Computed values

ordered Cd0.5Zn0.5Te (space group I-42d) | r2SCAN+rVV10 (remark: without LO-TO splitting) | highest-frequency Γ mode without LO–TO splitting: 182 cm-1
KCdZn2(BO3)2F (space group P-31c) | r2SCAN (remark: without LO-TO splitting) | highest-frequency Γ mode without LO–TO splitting: 1243 cm-1
C10H8CoN6O4S2 (space group P-1) | r2SCAN+rVV10 (remark: without LO-TO splitting) | highest-frequency Γ mode without LO–TO splitting: 3226 cm-1
6H-perovskite Ba3CaSb2O9 | r2SCAN (remark: without LO-TO splitting) | highest-frequency Γ mode without LO–TO splitting: 765 cm-1
Cr(BF4)F (space group C2/c) | r2SCAN+U (remark: without LO-TO splitting) | highest-frequency Γ mode without LO–TO splitting: 1154 cm-1
Ca3GaAs3 (space group Pnma) | r2SCAN (remark: without LO-TO splitting) | highest-frequency Γ mode without LO–TO splitting: 264 cm-1
La2CuAlS5 (space group Cmc21) | r2SCAN (remark: without LO-TO splitting) | highest-frequency Γ mode without LO–TO splitting: 434 cm-1
lunar caustic (space group R3c) | r2SCAN (remark: without LO-TO splitting) | highest-frequency Γ mode without LO–TO splitting: 1342 cm-1
ytterbium dibromide (space group Pbcn) | r2SCAN+rVV10 (remark: without LO-TO splitting) | highest-frequency Γ mode without LO–TO splitting: 160 cm-1
delafossite CuAlO2 (space group R-3m) | r2SCAN (remark: without LO-TO splitting) | highest-frequency Γ mode without LO–TO splitting: 773 cm-1 [lab value: highest zone-centre phonon 767 cm⁻¹ (delafossite, powder, Raman spectroscopy)]
high-temperature Ru2Ge3 | r2SCAN (remark: has imaginary modes; without LO-TO splitting) | highest-frequency Γ mode without LO–TO splitting: 323 cm-1
Ag3TaSe2S2 (space group Cmm2) | r2SCAN+rVV10 (remark: without LO-TO splitting) | highest-frequency Γ mode without LO–TO splitting: 386 cm-1
In4SnS8 (space group R3m) | r2SCAN (remark: without LO-TO splitting) | highest-frequency Γ mode without LO–TO splitting: 351 cm-1
TbAgSe2 (space group I41md) | r2SCAN (remark: has imaginary modes; without LO-TO splitting) | highest-frequency Γ mode without LO–TO splitting: 186 cm-1
iron tribromide (space group R-3) | r2SCAN+U+rVV10 (remark: without LO-TO splitting) | highest-frequency Γ mode without LO–TO splitting: 255 cm-1
Na5H7Se4O18 (space group P-1) | r2SCAN (remark: has imaginary modes; without LO-TO splitting) | highest-frequency Γ mode without LO–TO splitting: 3631 cm-1
lithium calcium aluminium fluoride (LiCAF) | r2SCAN (remark: without LO-TO splitting) | highest-frequency Γ mode without LO–TO splitting: 711 cm-1
MgPdF6 (space group R-3) | r2SCAN (remark: without LO-TO splitting) | highest-frequency Γ mode without LO–TO splitting: 607 cm-1
silicon monotelluride (space group C2) | r2SCAN+rVV10 (remark: without LO-TO splitting) | highest-frequency Γ mode without LO–TO splitting: 487 cm-1
Ba4WN4Cl2 (space group P21/m) | r2SCAN+rVV10 (remark: without LO-TO splitting) | highest-frequency Γ mode without LO–TO splitting: 912 cm-1
InTiNbO6 (space group P-31c) | r2SCAN (remark: has imaginary modes; without LO-TO splitting) | highest-frequency Γ mode without LO–TO splitting: 740 cm-1
KPrSiS4 (space group P21) | r2SCAN+rVV10 (remark: without LO-TO splitting) | highest-frequency Γ mode without LO–TO splitting: 567 cm-1
Mg2Te2O7 (space group Cm) | r2SCAN (remark: without LO-TO splitting) | highest-frequency Γ mode without LO–TO splitting: 806 cm-1
RbAg3Cd(CN)6 (space group P312) | r2SCAN (remark: without LO-TO splitting) | highest-frequency Γ mode without LO–TO splitting: 2225 cm-1
AgNiAlF6 (space group P-31c) | r2SCAN+U (remark: without LO-TO splitting) | highest-frequency Γ mode without LO–TO splitting: 646 cm-1
Cu2MnAlSe4 (space group I-4) | r2SCAN (remark: without LO-TO splitting) | highest-frequency Γ mode without LO–TO splitting: 343 cm-1
boron(III) chloride (space group P63/m) | r2SCAN+rVV10 (remark: without LO-TO splitting) | highest-frequency Γ mode without LO–TO splitting: 925 cm-1
alpha-monocalcium silicate (space group C2/c) | r2SCAN (remark: without LO-TO splitting) | highest-frequency Γ mode without LO–TO splitting: 1171 cm-1
C6H6CuN5 (space group Pmmn) | r2SCAN+rVV10 (remark: without LO-TO splitting) | highest-frequency Γ mode without LO–TO splitting: 3107 cm-1
Ge2OF5 (space group C2/m) | r2SCAN (remark: without LO-TO splitting) | highest-frequency Γ mode without LO–TO splitting: 806 cm-1
Ba3FeSbO7 (space group I4mm) | r2SCAN+U (remark: without LO-TO splitting) | highest-frequency Γ mode without LO–TO splitting: 694 cm-1
Mg2InMoO6 (space group P1) | r2SCAN+U (remark: without LO-TO splitting) | highest-frequency Γ mode without LO–TO splitting: 753 cm-1